DFT results

Calculations on CrCl3 in C2/m with vdW-DF3-opt2 yield a calculated band gap of 1.54 eV. In the lab, it shows an optical gap of 3.1 eV (monoclinic layered, optical transmission).
Calculations on monoclinic CsH2PO4 in #11 with r2SCAN0 yield a calculated band gap of 8.24 eV.
Calculations on NaCl-type CaSe (lattice parameters and atomic positions from r2SCAN+rVV10) with r2SCAN0 yield a calculated band gap of 3.94 eV. As measured, it has a band gap of 3.85 eV (NaCl structure, 2 K, indirect, X-Gamma).
With B3LYP, we obtain for monoclinic NaB3O5 in #14 a calculated band gap of 7.22 eV.
Calculations on YVO4 in I41/amd (on the r2SCAN structure) with HSE06 yield a calculated band gap of 4.49 eV. As measured, YVO4 (I41/amd) has a band gap of 3.8 eV.
With AM05, we obtain for tetragonal Ca12Al14O33 in #82 a calculated band gap of 2.24 eV. Measurements on Ca12Al14O33 (I-43d) find a band gap of 7.0 eV (stoichiometric insulating C12A7, approximate).
Calculations on Tl2Hg3Te4 in C2/c (on the r2SCAN+rVV10 structure) with LC-ωPBE yield a calculated band gap of 5.46 eV. Experiment gives it an optical gap of 0.9 eV (at an unstated temperature).
With r2SCAN0, we obtain for cubic Bi12TiO20 in #197 (at the r2SCAN geometry) a calculated band gap of 4.52 eV. Experimentally, Bi12TiO20 (I23) has an optical gap of 2.9 eV (sillenite, approximate absorption edge).